First-principles data

HSE06 hybrid DFT predicts that Au3In2Bi2 in C2/m, #12 (remark: doubtful: it includes the strain energy of another functional's geometry) has a ΔHf of -0.04 eV atom⁻¹. MACE-MPA-0 (machine-learned potential) gives NpOS in P4/nmm an average volume per atom of 16.0 A^3/atom. In experiments on it, the volume is 16.23 Å³/atom (diffraction). HISS gives CdHgTe2(110) surface in I-42d, #122 (11.5-Å-thick slab) a computed band gap of 1.76 eV. AM05 predicts that a neutral Ga vacancy (site 2 of 4) in Ga4Al2PAs5 in Pm (24-atom cell) (remark: doubtful) has a net spin magnetic moment per cell of 0.157 Bohr magnetons and a largest atomic spin magnetic moment of 0.041 Bohr magnetons. PET-OMat-S (machine-learned potential) predicts that Ca3Pd2Ag(110) surface in P4/mmm, #123 (7.5-Å-thick slab) has a surface energy σ of 0.61 J/m2. mBEEF gives Ca substituting for Mg in MgRh2Pt in P4/mmm (1 in 8) (remark: doubtful: it includes the strain energy of another functional's geometry) a substitution energy of 1.09 eV. r2SCAN meta-GGA gives the point defect Vac(Sc)[0] (next to 6 Al, 2 Ir and 6 Sc) in Sc4IrAl3 in Pmmm, #47 (32-site supercell, all Δμ = 0 relative to the elemental phases) an energy of formation of 1.84 eV. r2SCAN meta-GGA predicts that the point defect Ta(Ge) in cristobalite-like GeSe2 in I-42d, #122 (sublattice concentration 1/10) has a net spin magnetic moment per cell of 0.999 Bohr magnetons and a largest atomic spin magnetic moment of 0.496 Bohr magnetons. DFT (PBEsol) predicts that the point defect Vac(Mg)[0] (next to 1 S and 3 Te) in Mg2Zn5STe6 in R3m, #160 (42-site supercell, all Δμ = 0 relative to the elemental phases) has an energy of formation of 3.36 eV. DFT (PBEsol) gives Hf4NiGe in I422, #97 a density of states N(E) averaged over approximately EF ± 0.4 eV of 1.060 states/eV per atom. DFT (PBEsol) gives Y6Lu2O in Fm-3m, #225 an average volume per atom of 26.5 A^3/atom. HSE06 hybrid DFT gives the (10-10) surface of La3RhIn3Sn2 in P-62m (6.6 Å film) a density of states N(E) averaged over approximately EF ± 0.2 eV of 0.440 states/eV per atom.